Computed values

Task: estimate the PBEsol result for Ba2AlAu [P3m1] (on the lattice of Ba2MgAu).
Answer: resistivity at 300 K 165 μΩ cm

Task: estimate the PET-MAD-S 1.6 (machine-learned potential) result for hexagonal LiBaP [No. 187].
Answer: lowest optical phonon at the zone centre (negative if imaginary) 116.0 cm⁻¹, mean lattice thermal conductivity at 300 K 4.063 W/(m K), lattice thermal conductivity across the c axis at 300 K 4.024 W/(m K), lattice thermal conductivity along the c axis at 300 K 4.140 W/(m K) and mean lattice thermal conductivity at 300 K with a single isotope of each element 4.119 W/(m K)

Task: estimate the r2SCAN result for cubic TiIr3 [No. 221] (on the lattice of TiNi3).
Answer: lowest optical phonon at the zone centre (negative if imaginary) 206.8 cm⁻¹, electron-phonon coupling constant λ 0.273 and electrons' mean free path at 300 K 17.64 nm

Task: estimate the r2SCAN result for hexagonal K2ZrH6 [No. 189].
Answer: calculated band gap 4.0 eV

Task: estimate the r2SCAN result for orthorhombic Y2CoRu3P4 [No. 21] (+2% biaxial strain in the (001) plane).
Answer: lattice constant a 5.712 Å, lattice constant b 9.801 Å, lattice constant c 5.548 Å, density 7.099 g/cm³, mean distance to the nearest neighbour 2.456 Å and shortest distance from Co to its first shell of neighbours 2.300 Å

Q: What does r2SCAN give for CrB-type MnB?
A: The net magnetic moment is 1.0 μB per atom.
In the lab, it shows a saturation moment per atom of 0.77 μB (10 K, vibrating-sample magnetometry).

Q: What does r2SCAN-L give for trigonal ZrTa5C6 [No. 164] (remark: doubtful: it includes the strain energy of another functional's geometry)?
A: The formation energy is -0.8 eV per atom.

Task: estimate the HSE06 result for cubic BaSrAgBi [No. 216] (+1.5% biaxial strain in the (111) plane).
Answer: volume 36 Å³ per atom

Q: What does PET-OMAD-S (machine-learned potential) give for cubic NbMo [No. 221]?
A: The bulk modulus is 201 GPa.

Task: estimate the PBEsol result for tetragonal In2GeTe [No. 122] (+1.6% biaxial strain in the (001) plane).
Answer: calculated band gap 0.0 eV

Q: What does r2SCAN+D3(BJ) give for tetragonal CaAg2S4 [No. 88]?
A: The volume is 21 Å³ per atom.

Q: What does HSE06 give for rhombohedral ordered YSc0.5In0.5N2 [No. 160]?
A: The calculated band gap is 1.8 eV.

Q: What does LDA give for LiTlI2 [Cmcm] (remark: without LO-TO splitting)?
A: The highest zone-center phonon frequency is 346 cm⁻¹.

Q: What does SevenNet-l3i5 (machine-learned potential) give for tetragonal HfSb2 [No. 129] (remark: without LO-TO splitting)?
A: The highest zone-center phonon frequency is 135 cm⁻¹.

Task: estimate the HSE06 result for trigonal CdGe3C2 [No. 156] (at 5 GPa).
Answer: volume 16 Å³ per atom

Q: What does r2SCAN give for orthorhombic MnCo [No. 51] (-0.5% biaxial strain in the (001) plane) (remark: without LO-TO splitting)?
A: The highest zone-center phonon frequency is 331 cm⁻¹.